Formula	Space group	Case	Theory	Remark	Result	experiment
SiC	P42/mnm	-3% uniaxial strain along [100]	PET-MAD-S 1.6 (machine-learned potential)	-	atomic volume 10.6 Å³/atom	unstrained SiC (R3m): volume 10.33 Å³/atom (diffraction)
LiCdInSe3	Cm	-1.2% biaxial strain in the (001) plane	M05-2X	-	computed energy gap 4.36 eV	-
NaAgLiRhH6	P3m1	-	DFT-LDA	-	computed energy gap 1.44 eV	-
K5H3F2	C2/m	-	HSE06 hybrid DFT	doubtful	mh* (harmonic average over directions) 1.844 mₑ	-
PbSn2HgTe4	P2/m	-	DFT (PBEsol)	-	density of states N(E) averaged over approximately EF ± 0.4 eV 0.354 states/eV per atom; shear modulus (VRH average) 14.43 GPa; E_Hill 39.29 GPa; Poisson's ratio (Voigt–Reuss–Hill average) 0.362; longitudinal wave speed cL in a polycrystal 2.914 km s⁻¹; S-wave velocity of the polycrystalline material 1.356 km s⁻¹	-
SnGeSi6	Cm	-	r²SCAN+rVV10	-	atomic volume 21.9 Å³/atom	-
RbNa2TaSe4	I-42m	at 8 GPa	LC-ωPBE+SOC	-	computed energy gap 7.20 eV	-
SrCaBr2	R-3m	-	HSE06 hybrid DFT	-	computed energy gap 0.00 eV	-
ScAlTe3	P21/m	-	DFT (PBEsol)	-	shear modulus (VRH average) 11.68 GPa; E_Hill 30.16 GPa; Poisson's ratio (Voigt–Reuss–Hill average) 0.291; longitudinal wave speed cL in a polycrystal 2.880 km s⁻¹; S-wave velocity of the polycrystalline material 1.563 km s⁻¹	-
Zr4GeSi	I422	-	HISS	-	density of states N(E) averaged over approximately EF ± 0.2 eV 0.372 states/eV per atom	-
Se2I	C2/m	-	r²SCAN+D3(BJ)	-	crystallographic density Dx 5.001 g/cm³; average nearest-neighbor distance ⟨dNN⟩ 2.618 Å; lattice constant a 14.08 Å; cell length b 3.798 Å; unit-cell edge length c 7.707 Å; conventional unit cell angle β 113.3 deg	-
Sc6YGaO12	R-3	-	DFT (PBEsol)	-	ΘD (elastic) 607.5 K	-